Computed values

Within PET-MAD-S 1.6 (machine-learned potential), Sn8Se5STe2 (F222) (remark: without LO-TO splitting) is found to have a highest phonon wavenumber at q = 0 (without LO–TO splitting) of 141 cm⁻¹. wurtzite cadmium oxide (initial space group Cmc21) was studied in r2SCAN, where its cell volume per atom equals 16.5 Å³/atom. Experimentally, CdO (Fm-3m) has a volume of 12.95 Å³/atom (diffraction). Within rev-vdW-DF2, trigonal V3S2Te4 (No. 156) (in the ferromagnetic phase) is found to have a net spin moment of 0.23 μ_B/atom. BaZrN2 (R-3m) (+0.8% biaxial strain in the (10-10) plane) was studied in r2SCAN, where its strain energy equals 1.995 meV/atom and its avg. in-plane stress (+ = tension) equals 2.672 GPa. monoclinic Au2CdSiS3Se (No. 8) was studied in r2SCAN, where its theoretical density equals 6.378 g/cm³, its mean nearest-neighbour (NN) spacing equals 2.265 Å, its unit cell dimension a equals 8.182 Å, its cell length b equals 7.918 Å, its lattice parameter c equals 6.986 Å and its lattice angle β of the conventional cell equals 125.3 degrees. monoclinic K2TaNbO6 (No. 8) (uniaxially strained by +2% along [001], zero transverse strain) was studied in PBEsol, where its effective mass of electrons equals 0.60 m_0. Within PET-OMAD-S (machine-learned potential), cubic Pt2Li (No. 227) is found to have a cell volume per atom of 16.5 Å³/atom. In experiments on it, the volume is 18.29 Å³/atom (diffraction). monoclinic BaSrPb2S4 (No. 10) was studied in PBEsol (remark: without LO-TO splitting), where its highest phonon wavenumber at q = 0 (without LO–TO splitting) equals 243 cm⁻¹. orthorhombic RbH2I (No. 59) was studied in HSE06+D3(BJ), where its calculated smallest valence-to-conduction band gap at the same k-point equals 5.497 eV. Within PBEsol, cubic Mn2FeSi (No. 216) (remark: doubtful; without LO-TO splitting) is found to have a highest phonon wavenumber at q = 0 (without LO–TO splitting) of 365 cm⁻¹. trigonal RbTlAg2Te2 (No. 164) (at the lattice parameters of RbKAg2Te2) was studied in LDA, where its calculated smallest valence-to-conduction band gap at the same k-point equals 0.238 eV. BaSrSe2O8 (P-3m1) was studied in PBEsol, where its arithmetic mean of the Voigt and Reuss shear moduli equals 15.66 GPa, its modulus of elasticity (Hill average) equals 42.37 GPa, its single-crystal elastic constant C11 equals 73.42 GPa, its single-crystal elastic constant C12 equals 40.01 GPa and its single-crystal elastic constant C13 equals 33.28 GPa.